Simulation summary

CoCu in #166, uniaxial strain ∥ [112̄0]: -1.5%
functional: PBE
total magnetic moment per atom: 0.79 Bohr magnetons per atom

MnZn₃ in #123, (001)-plane biaxial strain: +1.6%
functional: MS2
total magnetic moment per atom: 0.00 Bohr magnetons per atom

bcc Fe in Im-3m, +2.25% uniaxial strain along [110], other dimensions held
functional: PBEsol
total magnetic moment per atom: 2.18 Bohr magnetons per atom
measured: unstrained Fe (Im-3m): saturation moment per atom 2.22 μB (magnetization)

Eu₃Al₂P₄ in #15
functional: PBE+U
total magnetic moment per atom: 2.33 Bohr magnetons per atom

Ni11Zn2O13 in Immm
functional: PBE+U
total magnetic moment per atom: 0.08 Bohr magnetons per atom

VSn₃S₈ in #10, uniaxial strain ∥ [010]: -2.4%
functional: PBE+D3(BJ)
total magnetic moment per atom: 0.06 Bohr magnetons per atom

manganese copper nitride in #115
functional: r2SCAN
total magnetic moment per atom: 0.00 Bohr magnetons per atom

VSeTe in #164
functional: LDA
total magnetic moment per atom: 0.28 Bohr magnetons per atom

gamma-nickel, +1.6% [001] uniaxial strain, lateral dimensions fixed
functional: RPBE
total magnetic moment per atom: 0.61 Bohr magnetons per atom
measured: unstrained Ni (Fm-3m): saturation moment per atom 0.62 μB (experimental value quoted from the CRC Handbook)

Eu₃Ni₃Sb₄ in #220
functional: PBE+U
total magnetic moment per atom: 0.00 Bohr magnetons per atom

Fe2Ni2N in P4/mmm, +2.4% biaxial strain in the (001) plane, other dimensions held
functional: PBE
total magnetic moment per atom: 1.28 Bohr magnetons per atom

CoNiTi2O6 in R3, +2.4% uniaxial strain along [0001]
functional: HSE03
remark: not the ground state
total magnetic moment per atom: 0.50 Bohr magnetons per atom